r2SCAN+rVV10 run on lithium vanadium telluride LiV3Te4 [P63/mmc] finished: volume = 22.4 Å³ per atom
r2SCAN meta-GGA run on Li7Nb12O24 [P-1] finished: volume = 10.9 Å³ per atom
r2SCAN+rVV10 run on AgInZrTe4 [P1] finished: volume = 33.8 Å³ per atom
r2SCAN meta-GGA run on yttrium scandium hafnium oxide YScHfO5 [Cc] finished: volume = 12.9 Å³ per atom
r2SCAN meta-GGA run on copper scandium oxide CuScO [R3] finished: volume = 13.1 Å³ per atom
r2SCAN meta-GGA run on HfInGa2 intermetallic [I-4m2] finished: volume = 19.2 Å³ per atom
r2SCAN+rVV10 run on AsF3 [P213], no spin finished: volume = 17.8 Å³ per atom
r2SCAN meta-GGA run on titanium niobium carbide Ti2NbC3 [Pnma] finished: volume = 10.5 Å³ per atom
r2SCAN+U run on K2Fe5Ge6O19(OH)3 [P3] finished: volume = 10.2 Å³ per atom
r2SCAN meta-GGA run on CsHgBi [P21/m] finished: volume = 46.8 Å³ per atom
r2SCAN meta-GGA run on platinum titanium oxide PtTi2O6 [P21/c] finished: volume = 10.4 Å³ per atom
r2SCAN meta-GGA run on SrW5Ge3 [Pmma] finished: volume = 18.9 Å³ per atom
r2SCANh run on potassium gallium telluride KGaTe2 [I-42d] finished: volume = 36.3 Å³ per atom
r2SCAN+rVV10 run on bismuth protactinium sulfide BiPa2S6 [C2/m] finished: volume = 23.5 Å³ per atom
r2SCAN meta-GGA run on Heusler ScNi2Sn [Fm-3m] finished: volume = 15.0 Å³ per atom [measured: volume = 15.10 Å³/atom (diffraction)]
r2SCAN meta-GGA run on Nb2MoZn6 [P63/mmc] finished: volume = 14.4 Å³ per atom